| Crystal | Symmetry | Case | lab value | Functional | Remark | Result |
|---|---|---|---|---|---|---|
| NaPdTl2F6 | I4/mmm | - | - | r2SCAN | - | lattice constant a 5.936 Å; unit-cell edge length c 8.830 Å; mass density 6.961 g/cm3; mean NN distance 2.236 Å |
| orthorhombic Mg₃GaSn₄ | No. 47 | - | - | PBEsol | without LO-TO splitting | highest Γ-point phonon frequency 200 cm^-1 |
| AlB2-type NbB₂ | - | shear strain of +4.5% between the [1-100] and [11-20] directions | - | SCAN | - | mean density of states in a window of roughly ±0.2 eV centred on EF 0.330 states/eV per atom; Fermi velocity averaged over the Fermi surface 8.364 10⁵ m/s |
| cubic Hf₂RuIr | No. 225 | - | - | r2SCAN | - | mass density 15.80 g/cm3; mean NN distance 2.810 Å; lattice constant a 6.490 Å; mean distance between the hafnium site and the 8 closest atoms 2.810 Å |
| tetragonal Sc₂LiGa₂ | No. 127 | - | - | SevenNet-l3i5 (machine-learned potential) | doubtful: it relaxed to a cell whose proportions differ from the given one's by over 8% | K0 63 GPa |
| tetragonal Y₂Mn₃RuSi₄ | No. 115 | - | - | r2SCAN | - | min. optical phonon freq. at Γ (imag. as negative) 117.8 cm^-1 |
| trigonal RaIrPtSe₆ | No. 149 | - | - | PBEsol | - | mean atomic volume 29 Å^3/atom |
| Hg3Zn2S5 | R3m | - | - | MACE-MPA-0+D3(BJ) (machine-learned potential) | - | Hill-averaged shear modulus GH 16.76 GPa; E_VRH 46.06 GPa; C11 85.09 GPa; C12 43.75 GPa; C13 46.04 GPa; C33 111.4 GPa |
| cubic Sr₂ZrRuO₆ | No. 225 | - | - | PBEsol | - | min. optical phonon freq. at Γ (imag. as negative) -125.9 cm^-1 |
| ScTi3Bi2P2 | P3m1 | P3m1 order with 24% unlike pairs | - | r2SCAN | - | lattice constant a 3.711 Å; unit-cell edge length c 13.19 Å; mass density 7.059 g/cm3; mean NN distance 2.592 Å |
| cubic SiCl₄ | No. 217 | 0.5 GPa | - | r2SCAN+rVV10 | - | mean atomic volume 30 Å^3/atom |
| cubic NdGaO₃ | No. 221 | - | NdGaO3 (Pnma): band gap 3.8 eV (single crystal) | LDA | - | calculated E_gap 0.0 eV |
| rhombohedral Mg₂ZrSiO₆ | No. 146 | - | - | PBEsol | - | mh* (harmonic average over directions) 2.860 m0; Hill-averaged shear modulus GH 111.9 GPa; E_VRH 283.3 GPa; C11 363.0 GPa; C12 135.6 GPa |
| trigonal NbPt₃S₈ | No. 164 | - | - | rev-vdW-DF2 | - | calculated E_gap 0.0 eV |
| cubic NiRhTe | No. 216 | - | - | WC | - | mean atomic volume 17 Å^3/atom |
| rhombohedral Fe₃Pb₂ | No. 166 | - | - | MS0 | doubtful: it includes the strain energy of another functional's geometry | formation energy per atom 0.2 eV per atom |
| cubic MgPd₂Zn | No. 221 | - | - | r2SCAN | - | mean atomic volume 15 Å^3/atom |
| cubic CrIr₇ | No. 225 | - | - | r2SCAN | - | magnetic moment 0.3 Bohr magnetons per atom |
| trigonal PbZn₃SSe₃ | No. 156 | - | - | HSE06 | - | electron band mass 0.82 m0 |
| hexagonal HfN | No. 194 | -1.5% uniaxial deformation along [0001] | unstrained HfN (Fm-3m): volume 11.53 Å³/atom (diffraction) | MS-PBEl | - | mean atomic volume 11 Å^3/atom |
| C10H5ClO3 | P-1 | at 6 GPa | - | PBEsol+D3(BJ) | - | calculated lowest direct band-gap energy E_dir 2.069 eV |
| cubic ScHfCoNi | No. 216 | shear strain of +3.38% between the [001] and [110] directions | - | optB86b-vdW | - | mean density of states in a window of roughly ±0.2 eV centred on EF 0.857 states/eV per atom; Fermi velocity averaged over the Fermi surface 4.081 10⁵ m/s |
| HfZr3Sb2P2 | P3m1 | - | - | PBEsol | - | mean density of states in a window of roughly ±0.2 eV centred on EF 0.234 states/eV per atom; Hill-averaged shear modulus GH 72.80 GPa; E_VRH 183.2 GPa; C11 186.7 GPa; C12 82.96 GPa; C13 98.71 GPa |
| PbNiC2O6 | R-3m | at 7.5 GPa | - | PBEsol+DMFT | - | maximum dynamically screened moment of a d shell in the paramagnetic state 1.845 μB; maximum equal-time d-shell moment 1.886 μB |
| tetragonal Pb₃AsClBr₂ | No. 123 | - | - | PET-OMat-S (machine-learned potential) | - | min. optical phonon freq. at Γ (imag. as negative) -69.07 cm^-1 |
| TaCr3S8 | R-3m | spins parallel | - | HSE06 | - | largest atomic spin magnetic moment 2.887 μB |
| hexagonal Ta₃Pd₂PtIn₃ | No. 189 | - | - | MACE-MPA-0 (machine-learned potential) | without LO-TO splitting | highest Γ-point phonon frequency 187 cm^-1 |
| HgCdSeTe | P3m1 | - | - | HSE06 | - | calculated lowest direct band-gap energy E_dir 0.212 eV |
| triclinic C₆H₈Br₄Hg₂N₂ | No. 2 | - | - | DD-RSH-CAM | - | calculated E_gap 5.5 eV |
| trigonal AgAuNiSn | No. 156 | - | - | PBEsol+DMFT | - | maximum dynamically screened moment of a d shell in the paramagnetic state 0.059 μB; maximum equal-time d-shell moment 0.952 μB; mass enhancement factor 1.239 |
| monoclinic CoTa₂Ge₂ | No. 12 | - | - | MACE-MPA-0 (machine-learned potential) | - | mean atomic volume 15 Å^3/atom |
| rhombohedral SrMg₂Au₂Al₂ | No. 166 | - | - | PBEsol | - | formation energy per atom -0.5 eV per atom |